DFT results

Task: estimate the r2SCAN+D3(BJ) result for zinc-blende ZnS (ε_biax = +2.4% in the (001) plane).
Answer: theoretical E_g^dir 2.580 eV
Experiment gives unstrained ZnS (zincblende, F-43m) a band gap of 3.54 eV (300 K, direct).

Task: estimate the GW (G0W0@LDA) result for wurtzite MgTe (space group P63mc).
Answer: theoretical E_g^dir 3.584 eV
When it is measured, the band gap is 3.49 eV (β, wurtzite, direct).

Q: What does HSE06@PBE give for ZnMgSSe (space group Pmm2) (ε_biax = +2.4% in the (010) plane)?
A: The theoretical E_g^dir is 2.854 eV.

Task: estimate the GGA-PBE result for GaB2N2P (space group P3m1).
Answer: theoretical E_g^dir 1.149 eV

Task: estimate the HSE result for Cd2CaAs2 (space group P-3m1).
Answer: theoretical E_g^dir 1.151 eV

Q: What does PBE0@PBE give for GaAl2N3 (space group I4/mmm) (-0.75% biaxial strain in the (100) plane)?
A: The theoretical E_g^dir is 5.574 eV.
Experimentally, GaAl2N3 (alloy, P63mc) has a band gap of 4.87 eV (film, optical transmittance and reflectance).

Task: estimate the HSE03 result for lead metaniobate (space group P-31m).
Answer: theoretical E_g^dir 3.238 eV

Q: What does HSE give for Ga2BP3 (space group P3m1)?
A: The theoretical E_g^dir is 1.727 eV.

Task: estimate the GW (G0W0@PBE) result for MgAgAs-type hafnium nickel tin (ε_biax = +3.6% in the (001) plane).
Answer: theoretical E_g^dir 1.687 eV

Q: What does r2SCAN+D3(BJ) give for GeSSe (space group P3m1) (uniaxial [0001] strain of -0.5%)?
A: The theoretical E_g^dir is 1.042 eV.

Q: What does HSE06@PBE give for zinc-blende CdTe (space group F-43m) (-1% biaxial strain in the (001) plane)?
A: The theoretical E_g^dir is 1.454 eV.
Experimentally, unstrained CdTe (sphalerite, F-43m) has a band gap of 1.5 eV (at Γ).

Q: What does HSE03 give for AlScN2 (space group P-4m2) (ε_biax = -1% in the (001) plane)?
A: The theoretical E_g^dir is 4.036 eV.

Task: estimate the HSE06@PBE result for Zn2STe (space group P-4m2) (ε_biax = +1.2% in the (001) plane).
Answer: theoretical E_g^dir 1.848 eV

Q: What does PBE0 give for rock-salt barium sulphide (space group Fm-3m) (ε_biax = +0.75% in the (111) plane)?
A: The theoretical E_g^dir is 4.068 eV.
Experiment gives unstrained BaS (NaCl type, Fm-3m) a smallest direct gap of 3.94 eV (single crystal, 2 K, direct gap at X point).

Task: estimate the PBE0 result for marcasite-type FeSe2 (space group Pnnm).
Answer: theoretical E_g^dir 2.806 eV

Task: estimate the PBE0@PBE result for AlBP2 (space group R3m) (ε_biax = -1% in the (11-20) plane).
Answer: theoretical E_g^dir 2.959 eV

Task: estimate the GW (G0W0@PBE) result for wurtzite magnesia.
Answer: theoretical E_g^dir 5.665 eV
When MgO (Fm-3m) is measured, the band gap is 7.77 eV (reflectance).

Task: estimate the GW (G0W0@PBE) result for CaF2 (space group Fm-3m).
Answer: theoretical E_g^dir 10.91 eV
Measurements on it find a smallest direct gap of 12.1 eV (far-UV reflectance).

Task: estimate the GFN1-xTB (tight binding) result for B2NP (space group Amm2).
Answer: theoretical E_g^dir 1.625 eV

Q: What does HSE06@PBE give for rutile germania (ε_biax = +1.5% in the (001) plane)?
A: The theoretical E_g^dir is 3.265 eV.
Measurements on unstrained GeO2 (rutile, P42/mnm) find a band gap of 4.68 eV (10 K, optical absorption).

Q: What does GGA-PBEsol give for α-germanium monotelluride (space group R3m) (ε_biax = -2% in the (0001) plane) (remark: doubtful: the gap is so narrow that the bands may be crossed or inverted)?
A: The theoretical E_g^dir is 0.344 eV.

Task: estimate the GLLB-SC result for AlCaSiH (space group P3m1).
Answer: theoretical E_g^dir 1.811 eV

Q: What does HSE06@PBE give for wurtzite ZnO (space group P63mc) (-2% uniaxial strain along [0001])?
A: The theoretical E_g^dir is 2.620 eV.
Experimentally, unstrained ZnO (P63mc) has a band gap of 3.4 eV (0 K).

Task: estimate the GW (G0W0@PBE) result for zinc-blende indium(III) phosphide (space group F-43m) (ε_biax = -2% in the (110) plane).
Answer: theoretical E_g^dir 1.311 eV
In the lab, unstrained InP (F-43m) shows a band gap of 1.29 eV (298 K).

Q: What does PBE0 give for Al2GaScN4 (space group P4mm)?
A: The theoretical E_g^dir is 2.608 eV.

Q: What does HSE06@PBE give for Mg2SrAs2 (space group P-3m1) (fixed SrCd2As2 cell)?
A: The theoretical E_g^dir is 2.223 eV.

Q: What does GW (G0W0@PBE) give for AlB2As3 (space group I-4m2)?
A: The theoretical E_g^dir is 1.362 eV.

Q: What does GGA-PBEsol give for KTaO3 (space group Pm-3m)?
A: The theoretical E_g^dir is 2.705 eV.
As measured, it has a smallest direct gap of 4.15 eV (295 K, spectroscopic ellipsometry).

Q: What does PBEsol+D3(BJ) give for cubic potassium bismuthide?
A: The theoretical E_g^dir is 0.249 eV.

Task: estimate the LDA result for ZnBeS2 (space group P3m1) (+2% uniaxial deformation along [0001], cell otherwise fixed).
Answer: theoretical E_g^dir 3.000 eV

Q: What does LDA give for HgSrO2 (space group R-3m) (ε_biax = -1.5% in the (0001) plane)?
A: The theoretical E_g^dir is 2.929 eV.

Task: estimate the r²SCAN result for copper indium telluride (space group I-42d) (under an applied pressure of 3 GPa).
Answer: theoretical E_g^dir 0.655 eV
When CuInTe2 (I-42d) at ambient pressure is measured, the band gap is 0.93 eV (polycrystal, 295 K, diffuse reflectance).